{"compound": "(11-20) TiNiLa2O6 surface", "space_group": "R-3, #148", "system": "d_slab = 8.3 Å", "method": "DFT-HSE06", "remark": "not the ground state", "calculated E_gap [eV]": 3.78}
{"compound": "ZrSnSe4", "space_group": "P21/m", "method": "HSE06+D3", "calculated direct band gap [eV]": 1.618}
{"compound": "(110) AlNiGe surface", "space_group": "F-43m, #216", "system": "d_slab = 3.9 Å", "method": "DFT-HSE06", "mean density of states in a window of roughly ±0.2 eV centred on E_F [states/eV per atom]": 0.309}
{"compound": "InNiY", "space_group": "P-62m, #189", "method": "r²SCAN+rVV10", "E_form [eV/atom]": -0.57}
{"compound": "Mo2Ta5", "space_group": "I4/mmm, #139", "method": "DFT-r2SCAN", "mean density of states in a window of roughly ±0.2 eV centred on E_F [states/eV per atom]": 0.978}
{"compound": "LaSc2Ga4", "space_group": "Immm", "system": "(100) surface, 8.1 Å film", "method": "DFT-HSE06", "remark": "doubtful: it includes the strain energy of another functional's geometry", "surface energy per unit area [J m⁻²]": 1.39}
{"compound": "Cu2MnSiS4", "space_group": "I-42m", "lab value": "Cu2MnSiS4 (Pmn21): ordered moment 4.1 μB (for Mn, give or take 0.1, at 2 K, by neutron diffraction, on a powder)", "method": "SCAN", "maximum local spin moment [μ_B]": 4.371}
{"compound": "La4PtSeS2", "space_group": "P2/m", "system": "N substituting for S (site 1 of 2), 1 in 8", "method": "DFT-HSE06", "energy of substitution [eV]": 2.58}
{"compound": "Ca2Mg3Y", "space_group": "P4/mmm", "system": "In substituting for Mg (14-fold site), 1 in 12", "method": "DFT-HSE06", "energy of substitution [eV]": -1.14}
{"compound": "InAl4LiS4Se4", "space_group": "P-42m, #111", "method": "DFT-PBEsol", "average volume per atom [Å3/atom]": 23.0}
{"compound": "(010) Zn4MgSe4Te surface", "space_group": "Imm2, #44", "system": "d_slab = 4.1 Å", "method": "DFT-HSE06", "surface energy per unit area [J m⁻²]": 0.28}
{"compound": "Hf2Zr2SnS10", "space_group": "P-1", "system": "neutral Sn-on-Zr antisite, 30-atom cell, from the pure elements", "method": "DFT (LDA)", "remark": "doubtful: it includes the strain energy of another functional's geometry", "ΔE_f [eV]": 3.69}
{"compound": "Zn5Cu4Ta", "space_group": "P4/mmm, #123", "method": "r²SCAN+SOC", "mean density of states in a window of roughly ±0.4 eV centred on E_F [states/eV per atom]": 0.284}
{"compound": "MoSi2C3", "space_group": "P63mc, #186", "system": "neutral Si on the Mo site (Si(Mo)), periodic cell with 48 atoms", "method": "optB88-vdW", "mean density of states in a window of roughly ±0.4 eV centred on E_F [states/eV per atom]": 0.307}
{"compound": "Al7Ru4Sb", "space_group": "P-1, #2", "system": "pair in the far arrangement", "method": "DFT (LDA)", "remark": "doubtful: it includes the strain energy of another functional's geometry", "defect pairing energy (negative when pairing is favourable) [eV]": -0.734}
{"compound": "HfW2O8", "space_group": "P-3m1", "system": "sheet, 3 layers", "method": "HSE06+D3", "calculated direct band gap [eV]": 5.351}